When GeSi4C5 in I-4 (-1% strain applied along the [110] axis) is calculated with PBE, the computed direct band gap is 1.953 eV.
When a 2D sheet of Mo4Se7S (ε_biax = -1% in plane) is calculated with MS2, the computed direct band gap is 1.630 eV.
We ran HSE06@PBE on SnGe2SiO8 in Cmmm and found that its computed direct band gap is 3.656 eV.
When 3R-MoSSe in R3m (+2% strain applied along the [11-20] axis) is calculated with PBE+D3(BJ), the computed direct band gap is 1.574 eV.
We ran HSE06@PBE on B20 RuGe and found that its computed direct band gap is 0.314 eV. When it is measured, the band gap is 0.15 eV (B20 cubic, ceramic, electrical resistivity).
We ran HSE06@PBE on KLiHI in P4mm (-1.5% (100) biaxial strain) and found that its computed direct band gap is 4.749 eV.
When TiSi3C4 in P-4m2 is calculated with LDA, the computed direct band gap is 1.317 eV.
We ran HSEsol on CSiO4 in I-4 and found that its computed direct band gap is 9.078 eV.
We ran GW (G0W0@LDA) on Al3NP2 in P3m1 (+3% (0001) biaxial strain) and found that its computed direct band gap is 0.853 eV.
We ran GW (G0W0@PBE) on ScNbO4 in P-4m2 (P = 10 GPa) and found that its computed direct band gap is 3.348 eV. Measurements on ScNbO4 (monoclinic wolframite-type, P2/c) at ambient pressure find a band gap of 4.8 eV (powder, UV-vis diffuse reflectance).
We ran HSE06 on KAuBrI in R3m (at 1.5 GPa) and found that its computed direct band gap is 0.759 eV.
When YNbO4 in P21 is calculated with HSE06@PBE, the computed direct band gap is 4.959 eV. As measured, YNbO4 (monoclinic fergusonite, C2/c) has a band gap of 4.55 eV (powder, UV-vis diffuse reflectance).
When SrZnO2 in P4/mmm is calculated with r2SCAN, the computed direct band gap is 0.511 eV. Experiment gives SrZnO2 (Pnma) a band gap of 3.95 eV (nanostructure, optical absorption edge).
We ran PBEsol+SOC on a 2D sheet of CdZnCl4 (ε_biax = +1% in plane) and found that its computed direct band gap is 3.897 eV.
We ran PBE0@PBE on beta-Si3N4 (+1.5% (11-20) biaxial strain) and found that its computed direct band gap is 6.532 eV. Measurements on unstrained Si3N4 (cubic spinel, Fd-3m) find a band gap of 4.8 eV (powder, soft X-ray absorption and emission spectroscopy).
We ran HSEsol on cubic Na3Sb in Fm-3m and found that its computed direct band gap is 1.129 eV. As measured, Na3Sb (α, P63/mmc) has a band gap of 1.1 eV.
When LiBiO3 in R-3c (+2% (0001) biaxial strain) is calculated with PBE0@PBE, the computed direct band gap is 2.048 eV. As measured, unstrained LiBiO3 (Pccn) has an optical gap of 1.8 eV (diffuse reflectance).
When CdZn3S3Se in P3m1 (+1.5% (0001) biaxial strain) is calculated with GLLB-SC, the computed direct band gap is 2.583 eV.
We ran BLYP on a sheet of Si3H and found that its computed direct band gap is 1.375 eV.
We ran PBEsol on Mg2SO in P4/mmm and found that its computed direct band gap is 3.119 eV.
When zinc-blende SiGe in F-43m (+1.2% (110) biaxial strain) is calculated with GFN1-xTB (tight binding), the computed direct band gap is 1.786 eV.
We ran HSEsol on ScPb2NbO6 in Amm2 (-1% biaxial strain in the (001) plane) and found that its computed direct band gap is 3.795 eV. Measurements on unstrained ScPb2NbO6 (alloy, Pm-3m) find a band gap of 3.2 eV (optical absorption edge).
We ran r2SCAN on Sr2HfSi2O8 in P4bm and found that its computed direct band gap is 4.316 eV.
We ran HSEsol on ScGaP2O8 in P-4 (+2% (001) biaxial strain) and found that its computed direct band gap is 6.783 eV.
We ran SCAN on MgAl2O4 in Fd-3m (using the MgGa2O4 cell parameters) and found that its computed direct band gap is 5.269 eV.
When chalcopyrite MgSiN2 (P = 2.5 GPa) is calculated with LAK, the computed direct band gap is 4.734 eV. Experimentally, MgSiN2 (Pna21) has a smallest direct gap of 6.35 eV (film, optical transmittance).
When W3MoO12 in P4/mmm (-2% strain applied along the [001] axis) is calculated with PBEsol, the computed direct band gap is 0.200 eV.
When Ge3Si in P63mc (-0.8% (0001) biaxial strain) is calculated with PBE, the computed direct band gap is 0.287 eV.
We ran PBEsol on HfNbNO3 in P21 (-0.5% (001) biaxial strain) and found that its computed direct band gap is 2.619 eV.
We ran PBE on LaAlNb2O8 in Cm and found that its computed direct band gap is 3.252 eV.
When TiSiC2 in P3m1 (using the ZrSiC2 cell parameters) is calculated with GW (G0W0@PBE), the computed direct band gap is 1.754 eV.
We ran r2SCAN on Y6WO12 in R-3 and found that its computed direct band gap is 3.405 eV.